Simulation summary

Formula & Space group & System & Functional & Remark & Atomic volume [A^3/atom] & measured \\
\hline
monoclinic BaS₂ & C2/c & - & AM05 & - & 28.8 & volume = 29.04 Å³/atom (diffraction) \\
Zr3TiO8 & Amm2 & -1% uniaxial strain along [100] & rigid-ion Morse (force field) & doubtful & 10.8 & - \\